compound	space group	case	method	cell volume per atom [Å³ per atom]	experiment
Sr	Fm-3m	-	DFT (PBE)	54.8	volume = 56.32 Å³/atom (diffraction)
TiH2	P4_2/mnm, #136	-	DFT (PBE)	8.1	TiH2 (Fm-3m): volume = 7.25 Å³/atom (diffraction)
Li2O	Fm-3m, #225	-	DFT (PBE)	8.3	volume = 8.26 Å³/atom (diffraction)
InAlN2	P3m1, #156	(0001) plane strained biaxially by -1.6%	AM05	12.7	-
Ruddlesden-Popper Ba2SnO4	I4/mmm	+0.8% uniaxial strain along [001]	optB88-vdW	17.3	unstrained Ba2SnO4 (I4/mmm): volume = 16.17 Å³/atom (diffraction)
rutile GeO2	P4_2/mnm, #136	relaxed from the rutile structure	DFT-LDA	9.1	volume = 9.23 Å³/atom (diffraction)
SrAlGe	P-6m2, #187	-	DFT (PBE)	25.9	-
fluorite-type CoSi2	Fm-3m	-2% uniaxial strain along [001]	DFT (PBEsol)	12.4	unstrained CoSi2 (Fm-3m): volume = 12.87 Å³/atom (diffraction)
TaVW2	P4/mmm, #123	-	DFT (PBEsol)	15.4	-
zinc-blende GaP	F-43m	-0.5% biaxial strain in the (001) plane	GFN1-xTB (tight binding)	22.4	unstrained GaP (F-43m): volume = 20.24 Å³/atom (diffraction)
cubic BaSnO3	Pm-3m, #221	under 10 GPa pressure	DFT (PBEsol)	13.3	BaSnO3 (Pm-3m) at ambient pressure: volume = 13.87 Å³/atom (diffraction)
TaNbC	P3m1	-	r2SCAN meta-GGA	14.0	-